First-principles data

Ba2Ni3 in P-3m1 / DFT (r2SCAN) / formation energy per atom 0.0 eV/atom
CrSeO4 in Pm, #6 / DFT (r2SCAN) / formation energy per atom -1.2 eV/atom
CsAlTiO4 in Imm2 / hybrid DFT (HSE06) / computed direct band gap 5.84 eV
Mn2CoGe2 in Pmma, #51 / DFT (r2SCAN) / cell volume per atom 14 Å³ per atom
CoF3 in P4/mbm, #127 / r²SCAN+U / magnetic moment per atom 0.0 Bohr magnetons per atom
LiPt in Pm-3m, #221 / DFT (r2SCAN) / density 13.43 g/cc / cohesive energy (E_coh) 4.14 eV/atom / density of states at the Fermi level 0.329 per eV per atom
Pt8Cu5Al2 in I4/m, #87 / DFT (r2SCAN) / formation energy per atom -0.4 eV/atom
Ag2Ga3Cl13 in P1 / r²SCAN+rVV10 / magnetic moment per atom 0.0 Bohr magnetons per atom
Y3PdAl5 in P-62m, #189 / DFT (r2SCAN) / density 4.55 g/cc / cohesive energy (E_coh) 4.53 eV/atom / density of states at the Fermi level 0.29 per eV per atom
Mn3Co2ZnSb3 in Imm2, #44 / DFT (r2SCAN) / maximum on-site magnetic moment 3.91 μB / saturation magnetization 0.88 T / magnitude of the spin polarization at the Fermi level 78 % / min(E_non-FM) − E_FM 114 meV per magnetic atom
Rh3Sb in Pm-3m, #221 / DFT (r2SCAN) / computed energy band gap 0.0 eV
Ba2TaMoO6 in Cmmm, #65 / DFT (r2SCAN) / computed energy band gap 0.7 eV
CaFeO4 in I41/amd / r²SCAN+U / density 3.27 g/cc / E_hull (compound itself excluded from the hull) 224 meV/atom
2-MnP4 in P-1, #2 / r²SCAN+rVV10 / formation energy per atom -0.4 eV/atom
Gd2O3 in Pnma, #62 / DFT (r2SCAN) / maximum on-site magnetic moment 6.84 μB / saturation magnetization 0.00 T / min(E_non-FM) − E_FM -3 meV per magnetic atom
EuGdN2 in P4/nmm, #129 / DFT (r2SCAN) / shear modulus G 84 GPa / elastic modulus 211 GPa
Ti2Co4CdSn in R-3m, #166 / DFT-PBEsol / formation energy per atom -0.3 eV/atom
V2FeNiP2 in Pmc21 / DFT (r2SCAN) / cell volume per atom 11 Å³ per atom
MgWO4 in F-43m / DFT-PBE / cell volume per atom 27 Å³ per atom; vs lab value: MgWO4 (P2/c): volume = 10.98 Å³/atom (diffraction)
GdScIr4 in F-43m, #216 / DFT (r2SCAN) / magnetic moment per atom 1.2 Bohr magnetons per atom
YPS in P21/m, #11 / DFT (r2SCAN) / formation energy per atom -1.8 eV/atom
EuRe2B6 in Immm, #71 / DFT-PBE / bulk modulus B_0 246 GPa
LaF4 in P-6 / DFT (r2SCAN) / formation energy per atom -3.5 eV/atom
NaLaTc2O6 in Pmc21, #26 / r²SCAN+rVV10 / maximum on-site magnetic moment 1.37 μB / saturation magnetization 0.00 T / min(E_non-FM) − E_FM -306 meV per magnetic atom